First-principles data

PET-OMat-S (machine-learned potential) gives tetragonal Sc2Sb (P4/nmm, tetragonal) an atomic volume of 23.4 A^3/atom. In experiments on it, the volume is 23.09 Å³/atom (293 K, diffraction).